1. delafossite ScCuO2 [R-3m], substitutional Ta impurity at the Sc site, on 1 of 7 sublattice sites: MGGAC (remark: doubtful: the moment doesn't fit the electron count, so bands are partly filled on this k-mesh) theoretical largest Eg near the Fermi energy 1.661 eV, theoretical electronic gap between occupied and empty levels 0.000 eV; vs observed: undoped ScCuO2 (3-layer polytype, R-3m): optical gap = 3.88 eV (powder, UV-vis absorption spectra)